| Crystal | Symmetry | System | Theory | Remark | Calculated E_g (direct) [eV] | lab value |
|---|---|---|---|---|---|---|
| Cu2TeBr6 | R-3 | +2.4% uniaxial strain along [1-100], other dimensions held | M05 | - | 3.636 | - |
| monoclinic Mg2TiGeO6 | C2/m, monoclinic | fixed Mg2SiGeO6 cell | HSE | - | 3.852 | - |
| In3Ga3As2Sb4 | Pmm2 | - | HSE | - | 0.213 | - |
| rhombohedral Sr2AgSb (strontium silver antimonide) | R-3m, rhombohedral | - | HSE | - | 0.349 | - |
| monoclinic NaLiZnGeSe4 | Pc, monoclinic | - | r²SCAN | - | 2.230 | - |
| rhombohedral ScCd3AlO6 (scandium cadmium aluminum oxide) | R3m, rhombohedral | P = 4 GPa | GW (G0W0@PBEsol) | - | 1.878 | - |
| β-SrCN2 | R-3m | at 6 GPa | HSE | - | 5.490 | - |
| spinel CdGa2O4 | - | - | HSE | - | 3.523 | band gap = 3.5 eV (powder, diffuse reflectance) |
| monoclinic CuAgCdSiS2Te2 | C2, monoclinic | - | rev-vdW-DF2 | doubtful: the gap is so narrow that the bands may be crossed or inverted | 0.185 | - |
| tetragonal CuAl2AsTe2 | I-4m2, tetragonal | - | GW (G0W0@r²SCAN) | - | 1.560 | - |
| KNa2CaH5 | Immm | - | PBE0-1/3 | - | 5.593 | - |
| α-YSF | P4/nmm | - | vdW-DF-cx | - | 1.211 | - |